Simulation summary

K2CuAs (Cmcm), -2.25% biaxial strain in the (001) plane by DFT (PBE) => a-axis length 9.923 Å, b 7.451 Å, unit cell dimension c 6.086 Å, density 3.198 g/cm3, mean NN distance 2.849 Å, shortest bond length from Cu to its first coordination sphere 2.350 Å
KScTi2O6 (Amm2) by r2SCAN meta-GGA => average electron effective mass 2.12 m0
TiSiC2 (P3m1) by DFT (PBEsol) => a-axis length 3.247 Å, unit cell dimension c 5.052 Å, density 3.600 g/cm3, mean NN distance 1.916 Å
Mo3Al5 (Pmmm) by MACE-MPA-0 (machine-learned potential) (remark: doubtful: it relaxed to a cell whose proportions differ from the given one's by over 8%) => mean atomic volume 15.1 Å^3/atom
2H-tungsten diselenide (P6_3/mmc), external pressure of 6 GPa by GW (G₀W₀@PBE) => calculated energy gap 0.90 eV; vs expt.: WSe2 (2H, P63/mmc) at ambient pressure: band gap 1.2 eV
PdNi3GeSi3 (Pm) by DFT (PBE) => D(E) averaged from about 0.2 eV below to about 0.2 eV above EF 0.318 states/eV per atom
ordered GeS1.5Se0.5 (Imm2) by MACE-MPA-0 (machine-learned potential) => bulk modulus 57 GPa
CuSnO2 (P4mm) by DFT-LDA (remark: doubtful) => D(E) averaged from about 0.2 eV below to about 0.2 eV above EF 0.410 states/eV per atom, average band velocity magnitude at EF 3.451 10⁵ m/s
Na2CuScF6 (Fm-3m) by r2SCAN meta-GGA => calculated energy gap 0.27 eV
Ni2AuIn2 (P3m1) by PET-OMat-S (machine-learned potential) => mean atomic volume 17.4 Å^3/atom
GaAlAsSb (R3m) by r2SCAN meta-GGA (remark: doubtful: it includes the strain energy of another functional's geometry) => ΔHf -0.37 eV atom⁻¹
silica (SiO2) (P6_322) by DFT-LDA => calculated energy gap 6.48 eV; vs expt.: SiO2 (quartz, P3121): band gap 9.3 eV (single crystal, 298 K, indirect)